Relaxed structures from a DFT study of Cd on C's site in Si2CN4 (Aea2)

They can include metastable forms and reference structures, such as a clean host or a free molecule. Learned potentials proposed many of the starting structures, and made any amorphous part.

A periodic cell (C11CdN48Si24, charge -2), relaxed in r2SCAN with forces of up to 0.16 eV/Å left:
84
Lattice="10.9346 0 0 5.4673 -6.963 -7.2743 5.4673 6.963 -7.2743" pbc="T T T"
C 16.346 0.022 -14.334
Cd 11.076 -0.344 -13.6
N 19.299 -1.19 -12.19
N 14.02 -1.045 -11.968
C 19.103 -0.013 -11.99
C 13.721 0.119 -11.871
N 18.904 1.158 -11.76
N 13.431 1.284 -11.721
Si 11.447 2.906 -9.752
Si 7.637 -4.11 -9.676
Si 13.101 -4.095 -9.739
Si 10.359 -2.805 -9.678
Si 15.861 -2.84 -9.682
Si 16.957 2.798 -9.735
Si 8.704 4.157 -9.722
C 10.89 0.059 -9.56
N 11.084 1.25 -9.621
N 16.532 1.173 -9.615
Si 14.244 4.183 -9.645
N 10.694 -1.133 -9.466
C 16.375 -0.017 -9.53
N 16.207 -1.203 -9.412
N 14.341 -3.184 -8.951
N 7.544 3.113 -8.996
N 12.956 3.242 -8.96
N 10.219 3.816 -8.956
N 17.074 -3.779 -8.92
N 11.616 -3.727 -8.924
N 8.855 -3.149 -8.903
N 15.751 3.729 -8.913
Si 11.488 -4.126 -7.26
Si 14.205 -2.806 -7.275
N 8.632 1.156 -7.318
Si 7.732 2.617 -7.337
Si 13.062 2.789 -7.304
Si 10.338 4.156 -7.282
Si 5.879 -4.155 -7.188
Si 8.714 -2.831 -7.229
N 13.192 1.122 -7.175
Si 16.016 3.667 -7.19
N 13.554 -1.252 -7.077
C 13.41 -0.061 -7.144
C 8.484 -0.028 -7.123
N 11.091 -5.755 -7.015
N 10.654 5.802 -7.05
N 8.372 -1.207 -6.879
N 5.083 -5.489 -6.758
N 6.162 2.34 -6.705
N 15.759 -2.836 -6.563
N 7.498 -3.782 -6.508
N 13.019 -3.832 -6.523
N 10.259 -3.173 -6.507
N 11.595 3.255 -6.52
N 14.386 3.529 -6.526
N 8.834 3.751 -6.541
N 5.921 4.646 -6.12
Si 6.02 3.071 -4.999
Si 4.922 -2.588 -4.866
Si 14.21 4.101 -4.899
Si 8.716 4.235 -4.891
Si 13.178 -4.159 -4.85
Si 7.638 -4.047 -4.83
Si 10.421 -2.786 -4.841
Si 11.44 2.884 -4.844
N 10.803 -1.153 -4.601
C 10.946 0.045 -4.633
N 11.095 1.24 -4.612
N 5.129 -0.976 -4.439
C 5.437 0.213 -4.436
N 5.731 1.373 -4.336
N 11.652 -3.744 -4.117
N 6.159 -3.564 -4.101
N 3.433 -3.144 -4.124
N 8.912 -3.12 -4.066
N 12.937 3.25 -4.08
N 7.489 3.361 -4.1
N 10.213 3.823 -4.104
N 4.681 3.732 -4.015
N 7.985 1.214 -2.292
C 2.698 0.01 -2.213
C 8.245 0.043 -2.195
N 2.605 1.213 -2.22
N 2.785 -1.196 -2.148
N 8.502 -1.134 -2.057

A periodic cell (C11CdN48Si24), relaxed in r2SCAN with forces of up to 0.10 eV/Å left:
84
Lattice="10.9346 0 0 5.4673 -6.963 -7.2743 5.4673 6.963 -7.2743" pbc="T T T"
C 16.379 -0.005 -14.337
Cd 12.129 -0.247 -13.757
N 19.403 -1.211 -12.066
C 19.164 -0.033 -11.964
N 13.844 -1.099 -11.879
N 18.954 1.147 -11.824
C 13.733 0.091 -11.586
N 13.537 1.258 -11.385
Si 10.399 -2.815 -9.752
Si 11.343 2.81 -9.763
Si 14.061 4.031 -9.801
Si 13.093 -4.207 -9.725
Si 7.685 -4.073 -9.697
Si 15.84 -2.892 -9.679
N 10.949 -1.214 -9.7
Si 16.891 2.739 -9.746
Si 8.655 4.204 -9.744
C 10.909 -0.009 -9.614
N 10.876 1.193 -9.497
N 16.151 -1.248 -9.396
C 16.409 -0.071 -9.419
N 16.681 1.105 -9.374
N 11.576 -3.827 -8.977
N 14.327 -3.294 -8.962
N 8.867 -3.025 -8.978
N 12.845 3.119 -8.977
N 7.427 3.255 -8.984
N 15.571 3.607 -9.036
N 10.149 3.802 -8.969
N 17.091 -3.825 -8.929
Si 15.633 3.925 -7.396
Si 11.388 -4.157 -7.294
Si 14.146 -2.936 -7.296
Si 8.81 -2.487 -7.315
N 9.025 -0.784 -7.337
Si 12.959 2.681 -7.329
Si 7.691 2.944 -7.327
Si 10.373 4.17 -7.301
Si 6.214 -3.86 -7.195
C 8.476 0.271 -7.166
N 13.694 -1.32 -7.068
C 13.504 -0.134 -7.105
N 13.312 1.058 -7.086
N 10.913 5.749 -7.051
N 10.916 -5.764 -7.014
N 7.952 1.343 -6.947
N 12.931 -3.91 -6.555
N 10.238 -3.124 -6.555
N 14.211 3.607 -6.567
N 5.788 4.887 -6.616
N 15.645 -3.248 -6.544
N 7.433 -2.894 -6.451
N 11.488 3.092 -6.536
N 6.16 3.335 -6.513
N 8.833 3.948 -6.535
N 6.853 -5.218 -6.393
Si 7.522 -4.191 -5.055
Si 13.078 -4.201 -4.868
Si 10.329 -2.86 -4.857
Si 4.85 -2.821 -4.883
Si 14.156 4.083 -4.903
C 5.404 0 -4.755
N 5.715 1.166 -4.832
Si 5.984 2.808 -4.826
Si 11.401 2.78 -4.841
Si 8.71 4.223 -4.824
N 5.083 -1.151 -4.654
C 10.912 -0.048 -4.557
N 10.761 -1.244 -4.512
N 11.072 1.152 -4.525
N 8.805 -3.228 -4.181
N 11.547 -3.876 -4.141
N 6.081 -3.717 -4.114
N 3.322 -3.167 -4.134
N 7.478 3.231 -4.106
N 12.908 3.218 -4.105
N 4.698 3.662 -4.112
N 10.203 3.768 -4.093
C 8.135 -0.094 -2.255
N 7.937 1.097 -2.306
N 2.745 1.282 -2.269
C 2.788 0.079 -2.249
N 8.344 -1.281 -2.139
N 2.832 -1.128 -2.145

A periodic cell (C11CdN48Si24, charge +2), relaxed in r2SCAN with forces of up to 0.26 eV/Å left:
84
Lattice="10.9346 0 0 5.4673 -6.963 -7.2743 5.4673 6.963 -7.2743" pbc="T T T"
C 16.267 0.065 -14.313
N 13.804 -1.137 -12.011
N 19.448 -1.094 -12.029
C 19.172 0.077 -11.951
N 18.919 1.252 -11.832
C 13.72 0.04 -11.728
N 13.623 1.224 -11.516
Si 7.607 -4.134 -9.798
Si 13.119 -4.101 -9.685
Si 10.344 -2.847 -9.698
Si 15.829 -2.751 -9.735
Si 11.381 2.792 -9.679
Si 16.875 2.842 -9.74
Si 8.67 4.171 -9.721
Si 14.107 4.206 -9.704
N 16.291 -1.158 -9.467
C 16.373 0.045 -9.474
N 10.606 -1.201 -9.422
C 10.799 -0.009 -9.42
N 10.977 1.185 -9.353
N 16.454 1.246 -9.414
N 17.021 -3.791 -9.015
N 14.319 -3.087 -8.964
N 7.47 3.163 -8.98
N 12.912 3.184 -8.977
N 10.185 3.833 -8.976
N 15.644 3.817 -8.998
N 11.592 -3.775 -8.948
N 8.843 -3.297 -8.937
Si 5.985 -4.143 -7.358
Si 11.465 -4.104 -7.268
Si 8.726 -2.892 -7.286
Si 14.199 -2.773 -7.277
Si 7.68 2.718 -7.337
Si 13.034 2.816 -7.304
Si 15.744 4.03 -7.336
Si 10.318 4.202 -7.306
C 8.02 -0.137 -7.052
N 7.899 1.068 -7.078
N 10.381 5.886 -7.051
N 11.132 -5.745 -6.968
N 6.98 -5.432 -6.989
N 8.103 -1.345 -6.975
C 13.664 0.025 -7.005
N 13.335 1.185 -7.011
Cd 7.484 6.352 -7.047
N 14.006 -1.133 -6.936
N 11.557 3.295 -6.56
N 14.281 3.759 -6.563
N 7.563 -4.003 -6.467
N 12.965 -3.717 -6.533
N 15.695 -3.306 -6.537
N 10.234 -3.138 -6.53
N 6.179 3.222 -6.506
N 8.823 3.734 -6.544
N 6.001 4.862 -6.523
Si 13.091 -4.091 -4.858
Si 4.923 -2.856 -4.862
Si 10.349 -2.729 -4.854
Si 11.407 2.916 -4.891
Si 8.674 4.141 -4.866
Si 14.182 4.206 -4.893
Si 5.956 2.799 -4.796
Si 7.649 -4.185 -4.713
N 5.387 -1.243 -4.668
C 5.51 -0.045 -4.715
C 10.875 0.093 -4.665
N 5.652 1.155 -4.732
N 11.047 1.286 -4.657
N 10.705 -1.102 -4.613
N 6.088 -3.858 -4.089
N 11.57 -3.715 -4.121
N 3.379 -3.103 -4.122
N 8.809 -3.071 -4.115
N 7.462 3.219 -4.085
N 12.896 3.348 -4.143
N 4.703 3.718 -4.085
N 10.179 3.849 -4.126
N 2.55 1.171 -2.659
C 2.672 0.008 -2.425
N 8.095 1.251 -2.167
C 8.186 0.05 -2.142
N 2.743 -1.164 -2.042
N 8.294 -1.151 -2.04

A periodic cell (C11CdN48Si24, charge +4), relaxed in r2SCAN with forces of up to 0.23 eV/Å left:
84
Lattice="10.9346 0 0 5.4673 -6.963 -7.2743 5.4673 6.963 -7.2743" pbc="T T T"
C 16.392 0.033 -14.279
N 12.899 1.273 -12.765
C 13.346 0.124 -12.317
N 19.467 -1.16 -12.067
N 13.769 -0.924 -11.985
C 19.206 0.01 -11.938
N 18.984 1.186 -11.77
Si 13.1 -4.17 -9.683
Si 7.703 -4.054 -9.735
Si 10.396 -2.812 -9.714
Si 16.912 2.737 -9.691
Si 11.35 2.823 -9.684
Si 8.674 4.204 -9.713
Si 15.867 -2.88 -9.634
N 10.875 -1.2 -9.6
C 10.878 0.006 -9.566
Si 14.105 4.079 -9.645
N 10.896 1.213 -9.508
N 16.309 -1.287 -9.284
C 16.479 -0.09 -9.348
N 16.66 1.105 -9.344
N 17.097 -3.949 -8.918
N 11.588 -3.797 -8.933
N 14.352 -3.274 -8.922
N 8.868 -3.075 -8.932
N 12.872 3.105 -8.932
N 7.447 3.275 -8.924
N 15.624 3.642 -8.94
N 10.17 3.855 -8.939
Cd 6.838 6.205 -7.649
Si 11.407 -4.135 -7.253
Si 14.172 -2.929 -7.256
Si 8.823 -2.572 -7.297
Si 12.944 2.654 -7.267
Si 7.708 2.931 -7.275
Si 15.63 3.873 -7.285
Si 10.386 4.219 -7.266
Si 6.147 -4.044 -7.217
N 8.733 -0.904 -7.159
N 10.919 -5.726 -6.955
N 13.935 -1.29 -6.956
C 13.583 -0.137 -7.021
C 8.387 0.232 -7.03
N 13.244 1.021 -7.027
N 10.904 5.789 -6.981
N 8.07 1.383 -6.83
N 6.714 -5.722 -6.669
N 12.934 -3.848 -6.505
N 15.673 -3.395 -6.495
N 7.474 -3.26 -6.485
N 10.245 -3.107 -6.489
N 11.461 3.107 -6.512
N 6.156 3.285 -6.474
N 14.193 3.582 -6.51
N 8.8 4.043 -6.52
N 5.789 4.85 -6.434
Si 7.568 -3.832 -4.894
Si 4.849 -2.816 -4.865
Si 14.148 4.132 -4.872
Si 13.094 -4.18 -4.824
Si 10.397 -2.798 -4.799
N 5.264 -1.189 -4.768
C 5.511 -0.011 -4.762
Si 5.971 2.818 -4.771
Si 11.374 2.839 -4.815
Si 8.698 4.219 -4.811
N 5.787 1.163 -4.735
N 10.691 -1.171 -4.455
C 10.87 0.026 -4.487
N 11.054 1.22 -4.428
N 11.578 -3.823 -4.076
N 6.099 -3.701 -4.067
N 3.346 -3.126 -4.1
N 7.453 3.332 -4.058
N 12.862 3.321 -4.084
N 4.675 3.656 -4.066
N 10.181 3.863 -4.065
N 8.876 -3.261 -4.044
N 2.88 1.3 -2.498
C 2.87 0.117 -2.381
N 7.931 1.128 -2.322
C 8.143 -0.055 -2.226
N 8.369 -1.24 -2.086
N 2.764 -1.091 -2.09

A periodic cell (C11CdN48Si24, charge -1, atomic moments summing to 0.7 μB), relaxed in r2SCAN with forces of up to 0.35 eV/Å left:
84
Lattice="10.9346 0 0 5.4673 -6.963 -7.2743 5.4673 6.963 -7.2743" pbc="T T T"
C 16.38 -0.041 -14.352
Cd 11.687 0.144 -13.848
N 19.24 -1.296 -11.942
N 13.851 -1.117 -11.872
C 19.091 -0.102 -11.921
N 18.945 1.096 -11.843
C 13.701 0.081 -11.666
N 13.51 1.251 -11.468
Si 10.422 -2.843 -9.788
N 10.973 -1.237 -9.804
Si 11.388 2.795 -9.773
Si 14.111 4.03 -9.754
Si 13.106 -4.213 -9.746
Si 7.693 -4.089 -9.688
Si 15.83 -2.86 -9.697
C 10.95 -0.034 -9.689
Si 16.888 2.767 -9.708
Si 8.672 4.154 -9.724
N 10.93 1.168 -9.556
N 16.069 -1.212 -9.399
C 16.357 -0.042 -9.427
N 16.65 1.125 -9.387
N 11.599 -3.829 -8.979
N 14.336 -3.305 -8.965
N 8.903 -3.054 -8.984
N 12.882 3.094 -8.971
N 7.445 3.22 -8.961
N 15.621 3.674 -8.978
N 10.178 3.76 -8.97
N 17.117 -3.726 -8.935
N 9.262 -0.785 -7.432
Si 11.411 -4.187 -7.302
Si 14.154 -2.949 -7.297
Si 8.876 -2.45 -7.334
Si 12.992 2.667 -7.317
Si 7.647 2.872 -7.291
Si 15.745 3.972 -7.286
Si 10.358 4.124 -7.295
Si 6.28 -3.651 -7.207
C 8.678 0.252 -7.223
N 13.642 -1.355 -7.076
C 13.465 -0.166 -7.113
N 13.267 1.022 -7.095
N 10.877 5.715 -7.05
N 10.958 -5.8 -7.047
N 8.136 1.298 -6.968
N 12.956 -3.947 -6.551
N 6.104 3.065 -6.562
N 14.245 3.544 -6.554
N 5.126 5.476 -6.633
N 6.999 -5.003 -6.476
N 10.247 -3.183 -6.542
N 15.667 -3.199 -6.54
N 11.505 3.077 -6.534
N 8.813 3.912 -6.543
N 7.472 -2.682 -6.44
Si 7.561 -4.128 -5.043
Si 13.085 -4.246 -4.859
Si 10.36 -2.881 -4.852
Si 4.836 -2.818 -4.864
Si 5.999 2.751 -4.876
Si 14.158 4.031 -4.91
Si 11.403 2.764 -4.839
Si 8.703 4.219 -4.845
N 5.003 -1.158 -4.6
C 10.903 -0.058 -4.562
C 5.415 -0.029 -4.615
N 5.812 1.108 -4.566
N 10.781 -1.257 -4.542
N 11.029 1.144 -4.508
N 11.568 -3.886 -4.118
N 6.097 -3.697 -4.124
N 3.332 -3.233 -4.113
N 8.849 -3.235 -4.146
N 12.921 3.139 -4.104
N 7.483 3.218 -4.125
N 4.712 3.618 -4.138
N 10.212 3.775 -4.105
C 8.131 -0.095 -2.252
N 7.979 1.104 -2.271
N 8.285 -1.289 -2.169
N 2.861 -1.166 -2.171
C 2.768 0.041 -2.225
N 2.67 1.242 -2.207

A periodic cell (C11CdN48Si24, charge +1, atomic moments summing to 0.6 μB), relaxed in r2SCAN with forces of up to 0.25 eV/Å left:
84
Lattice="10.9346 0 0 5.4673 -6.963 -7.2743 5.4673 6.963 -7.2743" pbc="T T T"
C 16.334 0.063 -14.313
N 13.782 -1.096 -12.006
N 19.464 -1.121 -12.047
C 19.193 0.052 -11.969
C 13.717 0.103 -11.839
N 18.934 1.225 -11.844
N 13.653 1.298 -11.703
Si 7.634 -4.079 -9.769
Si 13.12 -4.108 -9.691
Si 10.361 -2.831 -9.711
Si 15.861 -2.812 -9.696
Si 11.383 2.808 -9.715
Si 16.885 2.814 -9.733
Si 8.679 4.19 -9.727
Si 14.103 4.184 -9.707
N 10.726 -1.194 -9.533
C 10.842 0.005 -9.496
N 16.31 -1.2 -9.439
C 16.424 -0.001 -9.446
N 10.953 1.205 -9.397
N 16.548 1.2 -9.386
N 17.06 -3.839 -8.971
N 14.334 -3.132 -8.957
N 7.457 3.222 -8.971
N 12.9 3.172 -8.975
N 10.186 3.835 -8.979
N 15.628 3.756 -8.989
N 11.595 -3.771 -8.95
N 8.852 -3.185 -8.943
Si 6.029 -4.242 -7.274
Si 11.446 -4.091 -7.267
Si 8.716 -2.801 -7.274
Si 14.214 -2.818 -7.273
Si 7.69 2.807 -7.324
Si 12.987 2.769 -7.308
Si 15.699 3.95 -7.325
Si 10.334 4.206 -7.306
Cd 7.166 6.314 -7.202
N 8.356 -1.166 -7.057
C 8.184 0.018 -7.067
N 11.094 -5.721 -6.973
N 13.97 -1.17 -6.974
C 13.619 -0.02 -7.035
N 13.278 1.139 -7.032
N 8.006 1.213 -7.013
N 10.601 5.847 -7.045
N 6.063 -5.866 -6.819
N 14.238 3.692 -6.557
N 7.512 -3.739 -6.505
N 12.956 -3.735 -6.53
N 15.7 -3.286 -6.548
N 10.233 -3.118 -6.524
N 6.155 3.163 -6.504
N 11.515 3.224 -6.549
N 8.808 3.856 -6.549
N 5.915 4.77 -6.452
Si 13.095 -4.115 -4.861
Si 4.913 -2.858 -4.892
Si 11.393 2.898 -4.865
Si 8.672 4.207 -4.854
Si 14.18 4.173 -4.895
Si 7.648 -4.093 -4.834
Si 10.363 -2.741 -4.846
Si 5.968 2.788 -4.785
N 5.342 -1.234 -4.681
C 5.516 -0.045 -4.685
N 10.792 -1.129 -4.576
C 10.92 0.072 -4.608
N 5.705 1.147 -4.647
N 11.065 1.269 -4.572
N 6.106 -3.811 -4.106
N 11.569 -3.757 -4.117
N 3.373 -3.113 -4.122
N 8.822 -3.045 -4.113
N 7.466 3.25 -4.085
N 12.89 3.338 -4.131
N 4.691 3.679 -4.082
N 10.177 3.852 -4.109
N 2.687 1.238 -2.543
C 2.763 0.062 -2.366
N 8.054 1.225 -2.208
C 8.179 0.029 -2.146
N 8.313 -1.169 -2.016
N 2.788 -1.131 -2.039

A periodic cell (C11CdN48Si24, charge +3, atomic moments summing to 0.7 μB), relaxed in r2SCAN with forces of up to 0.22 eV/Å left:
84
Lattice="10.9346 0 0 5.4673 -6.963 -7.2743 5.4673 6.963 -7.2743" pbc="T T T"
C 16.375 0.039 -14.279
N 12.921 1.275 -12.776
C 13.373 0.124 -12.338
N 19.445 -1.17 -12.074
N 13.779 -0.924 -11.993
C 19.193 0 -11.934
N 18.974 1.175 -11.755
Si 13.103 -4.173 -9.683
Si 7.704 -4.049 -9.728
Si 10.404 -2.81 -9.711
Si 16.911 2.747 -9.686
Si 11.356 2.822 -9.689
Si 8.685 4.198 -9.721
Si 15.867 -2.874 -9.636
N 10.88 -1.195 -9.597
C 10.872 0.01 -9.567
Si 14.104 4.075 -9.648
N 10.878 1.219 -9.512
C 16.482 -0.083 -9.351
N 16.315 -1.281 -9.29
N 16.66 1.112 -9.345
N 17.097 -3.941 -8.915
N 11.593 -3.799 -8.929
N 14.354 -3.27 -8.922
N 8.873 -3.072 -8.93
N 12.88 3.089 -8.933
N 7.45 3.289 -8.924
N 15.625 3.654 -8.939
N 10.178 3.858 -8.94
Cd 6.864 6.153 -7.673
Si 14.171 -2.938 -7.253
Si 8.826 -2.565 -7.293
Si 12.946 2.647 -7.265
Si 7.706 2.935 -7.272
Si 15.641 3.891 -7.282
Si 10.392 4.222 -7.264
Si 11.403 -4.135 -7.249
Si 6.143 -4.02 -7.214
N 8.738 -0.897 -7.183
N 10.871 -5.72 -6.957
N 13.921 -1.298 -6.956
C 13.571 -0.145 -7.015
C 8.385 0.236 -7.043
N 13.228 1.013 -7.018
N 10.91 5.793 -6.981
N 8.062 1.384 -6.84
N 6.702 -5.737 -6.668
N 12.937 -3.874 -6.508
N 15.669 -3.394 -6.493
N 7.477 -3.252 -6.48
N 10.254 -3.089 -6.489
N 11.465 3.111 -6.508
N 6.162 3.291 -6.468
N 14.202 3.573 -6.514
N 8.806 4.04 -6.52
N 5.777 4.879 -6.423
Si 7.574 -3.841 -4.898
Si 4.853 -2.815 -4.865
Si 14.153 4.127 -4.877
Si 13.091 -4.195 -4.826
Si 10.399 -2.797 -4.799
C 5.49 -0.007 -4.752
Si 5.971 2.817 -4.772
Si 11.38 2.839 -4.813
Si 8.7 4.216 -4.811
N 5.234 -1.182 -4.746
N 5.763 1.168 -4.733
C 10.866 0.027 -4.483
N 10.688 -1.17 -4.439
N 11.049 1.221 -4.433
N 11.579 -3.822 -4.073
N 6.106 -3.701 -4.07
N 3.348 -3.143 -4.104
N 7.459 3.323 -4.058
N 12.871 3.313 -4.081
N 4.677 3.659 -4.061
N 10.186 3.867 -4.066
N 8.881 -3.27 -4.043
N 2.885 1.307 -2.479
C 2.883 0.121 -2.383
N 7.947 1.129 -2.312
C 8.137 -0.059 -2.225
N 8.341 -1.249 -2.092
N 2.784 -1.091 -2.113

A periodic cell (C11CdN48Si24, charge +3, atomic moments summing to 0.7 μB), relaxed in r2SCAN with forces of up to 0.12 eV/Å left:
84
Lattice="10.9346 0 0 5.4673 -6.963 -7.2743 5.4673 6.963 -7.2743" pbc="T T T"
C 16.322 0.108 -14.288
N 19.171 -1.206 -11.877
C 19.064 -0.005 -11.893
N 18.95 1.195 -11.856
N 13.822 -1.167 -11.791
C 13.682 0.029 -11.832
N 13.543 1.228 -11.815
Si 7.721 -4.113 -9.694
Si 13.087 -4.089 -9.679
Si 15.846 -2.817 -9.712
Si 10.391 -2.715 -9.697
Si 16.937 2.744 -9.692
Si 11.439 2.891 -9.67
Si 8.701 4.138 -9.693
Si 14.191 4.209 -9.681
N 16.33 -1.239 -9.365
N 10.7 -1.087 -9.441
C 16.389 -0.034 -9.413
C 10.895 0.102 -9.417
N 16.447 1.173 -9.386
N 11.081 1.29 -9.324
N 10.224 3.905 -8.953
N 17.084 -3.842 -8.945
N 11.602 -3.678 -8.929
N 14.358 -3.186 -8.935
N 8.876 -3.105 -8.934
N 7.5 3.154 -8.932
N 12.962 3.302 -8.939
N 15.761 3.839 -8.923
N 5.608 6.694 -7.351
Si 11.457 -4.072 -7.266
Si 6.098 -3.707 -7.285
Si 14.163 -2.772 -7.275
Si 8.764 -2.749 -7.259
Si 13.074 2.856 -7.281
Si 10.359 4.257 -7.268
Si 7.69 2.814 -7.247
Si 15.831 3.977 -7.198
C 13.645 0.043 -7.074
N 13.393 1.22 -7.069
N 11.028 -5.664 -6.973
N 13.9 -1.137 -7.02
C 8.166 0.01 -6.989
N 8.096 1.209 -6.972
N 10.66 5.883 -6.999
N 8.218 -1.198 -6.93
N 5.268 5.767 -6.714
N 7.551 -3.786 -6.499
N 12.973 -3.737 -6.507
N 15.691 -3.178 -6.49
N 10.265 -3.066 -6.51
N 6.162 3.141 -6.483
N 11.6 3.306 -6.535
N 8.854 3.844 -6.516
N 14.325 3.757 -6.496
N 11.017 1.222 -4.853
Si 11.441 2.89 -4.893
Si 7.67 -4.132 -4.791
Si 13.121 -4.149 -4.844
Si 4.917 -2.791 -4.789
Si 10.402 -2.803 -4.836
Si 5.973 2.823 -4.787
Si 8.7 4.178 -4.835
Si 14.161 4.158 -4.822
C 10.926 0.042 -4.749
N 5.282 -1.173 -4.578
C 5.421 0.025 -4.58
N 10.872 -1.164 -4.467
N 5.549 1.221 -4.518
N 6.145 -3.761 -4.08
N 11.603 -3.779 -4.074
N 3.397 -3.171 -4.087
N 8.881 -3.11 -4.077
N 12.952 3.145 -4.089
N 7.498 3.191 -4.082
N 4.756 3.839 -4.089
N 10.22 3.779 -4.09
N 2.641 -1.192 -2.187
Cd 11.229 -0.98 -2.243
C 2.785 0.034 -2.198
N 2.746 1.228 -2.152
N 8.713 -1.062 -2.12
C 8.234 0.069 -2.147
N 7.867 1.204 -2.112

A periodic cell (C11CdN48Si24, charge +2), relaxed in r2SCAN with forces of up to 0.25 eV/Å left:
84
Lattice="10.9346 0 0 5.4673 -6.963 -7.2743 5.4673 6.963 -7.2743" pbc="T T T"
C 16.232 0.082 -14.303
N 13.779 -1.14 -11.965
N 19.45 -1.088 -11.983
C 19.158 0.08 -11.926
N 18.883 1.251 -11.826
C 13.711 0.042 -11.7
N 13.631 1.23 -11.5
Si 7.6 -4.122 -9.775
Si 13.115 -4.091 -9.66
Si 10.342 -2.837 -9.678
Si 15.823 -2.737 -9.715
Si 11.378 2.801 -9.655
Si 16.867 2.855 -9.715
Si 8.661 4.17 -9.705
Si 14.102 4.219 -9.683
N 16.294 -1.144 -9.452
C 16.361 0.06 -9.453
N 10.609 -1.191 -9.406
C 10.801 0.002 -9.394
N 16.427 1.262 -9.388
N 10.977 1.195 -9.318
N 17.015 -3.777 -8.994
N 7.466 3.162 -8.957
N 12.909 3.194 -8.953
N 10.181 3.849 -8.957
N 15.64 3.839 -8.978
N 11.586 -3.769 -8.926
N 8.838 -3.281 -8.919
N 14.312 -3.071 -8.943
Si 5.977 -4.134 -7.338
Si 8.718 -2.889 -7.267
Si 14.192 -2.757 -7.258
Si 7.673 2.72 -7.314
Si 13.029 2.838 -7.277
Si 15.746 4.051 -7.315
Si 10.298 4.223 -7.287
Si 11.464 -4.095 -7.248
N 7.888 1.069 -7.058
N 11.157 -5.749 -6.96
N 6.963 -5.428 -6.96
C 8.012 -0.135 -7.026
C 13.652 0.044 -6.978
N 13.319 1.204 -6.968
N 10.279 5.923 -7.041
Cd 7.512 6.363 -7.032
N 8.1 -1.343 -6.943
N 13.998 -1.114 -6.926
N 12.96 -3.703 -6.51
N 15.689 -3.292 -6.517
N 10.225 -3.144 -6.51
N 6.175 3.232 -6.486
N 11.555 3.341 -6.539
N 8.817 3.733 -6.516
N 14.28 3.778 -6.545
N 6.012 4.875 -6.506
N 7.555 -3.997 -6.448
Si 11.403 2.93 -4.874
Si 14.18 4.214 -4.872
Si 13.08 -4.086 -4.837
Si 4.919 -2.856 -4.84
Si 10.344 -2.722 -4.836
Si 5.948 2.802 -4.776
Si 8.664 4.144 -4.839
Si 7.648 -4.18 -4.694
C 5.494 -0.041 -4.698
C 10.864 0.105 -4.664
N 5.629 1.159 -4.727
N 11.034 1.298 -4.662
N 5.373 -1.239 -4.641
N 10.693 -1.09 -4.611
N 6.088 -3.855 -4.066
N 11.563 -3.703 -4.095
N 3.378 -3.116 -4.103
N 8.805 -3.062 -4.094
N 7.457 3.211 -4.063
N 12.895 3.35 -4.123
N 4.7 3.725 -4.063
N 10.176 3.86 -4.105
N 2.536 1.182 -2.602
C 2.65 0.01 -2.419
N 2.712 -1.169 -2.065
C 8.179 0.063 -2.114
N 8.098 1.265 -2.133
N 8.275 -1.139 -2.017

A periodic cell (C11CdN48Si24, charge +2), relaxed in r2SCAN with forces of up to 0.39 eV/Å left:
84
Lattice="10.9346 0 0 5.4673 -6.963 -7.2743 5.4673 6.963 -7.2743" pbc="T T T"
C 16.396 0.039 -14.263
N 19.322 -1.132 -12.034
C 19.199 0.06 -11.928
N 13.326 1.187 -11.945
C 13.647 0.026 -11.839
N 19.098 1.254 -11.78
N 13.958 -1.135 -11.707
Si 7.807 -4.14 -9.753
Si 13.1 -4.194 -9.674
Si 15.859 -2.953 -9.697
Si 10.404 -2.748 -9.658
Si 16.929 2.659 -9.704
Si 11.377 2.881 -9.694
Si 14.166 4.119 -9.674
Si 8.666 4.181 -9.677
N 16.686 0.988 -9.454
N 10.803 -1.134 -9.417
C 16.564 -0.211 -9.416
C 10.878 0.07 -9.449
N 10.949 1.273 -9.422
N 16.47 -1.423 -9.313
N 17.126 -4.074 -8.969
N 15.644 3.556 -8.954
N 11.605 -3.754 -8.92
N 14.383 -3.311 -8.915
N 8.867 -3.099 -8.905
N 7.472 3.177 -8.936
N 12.89 3.221 -8.941
N 10.186 3.883 -8.929
N 16.566 -5.38 -8.139
Si 14.173 -2.859 -7.267
Si 13.016 2.755 -7.29
Si 7.724 2.888 -7.267
Si 15.694 3.966 -7.322
Si 11.433 -4.117 -7.242
Si 6.016 -4.025 -7.185
Si 8.743 -2.726 -7.228
Si 10.389 4.212 -7.245
N 13.818 -1.23 -7.101
C 13.591 -0.049 -7.112
N 13.373 1.134 -7.077
N 10.981 -5.72 -6.969
N 8.379 -1.093 -6.976
C 8.16 0.088 -6.967
N 7.923 1.274 -6.892
N 10.867 5.796 -6.949
N 12.963 -3.807 -6.5
N 7.513 -3.691 -6.473
N 10.246 -3.11 -6.488
N 15.693 -3.149 -6.47
N 11.531 3.139 -6.521
N 6.211 3.419 -6.475
N 14.257 3.683 -6.515
N 8.857 3.908 -6.495
N 5.825 5.028 -6.539
N 5.556 1.282 -4.86
Si 14.178 4.191 -4.865
Si 7.623 -4.104 -4.801
Si 13.129 -4.132 -4.822
Si 10.4 -2.823 -4.798
Si 4.886 -2.719 -4.799
Si 11.46 2.79 -4.844
Si 5.975 2.903 -4.78
Si 8.725 4.191 -4.794
C 5.41 0.094 -4.708
N 5.25 -1.089 -4.531
C 11.008 -0.033 -4.515
N 11.242 1.151 -4.498
N 10.807 -1.221 -4.443
N 11.587 -3.864 -4.083
N 6.101 -3.706 -4.086
N 8.864 -3.169 -4.073
N 3.354 -3.072 -4.081
N 7.488 3.225 -4.058
N 12.943 3.281 -4.084
N 10.217 3.702 -4.085
N 4.725 3.805 -4.046
N 2.971 1.24 -2.438
C 2.892 0.048 -2.319
N 7.865 1.093 -2.24
N 2.717 -1.14 -2.055
C 8.239 -0.046 -2.136
N 8.632 -1.19 -1.981
Cd 0.932 -0.379 -0.586
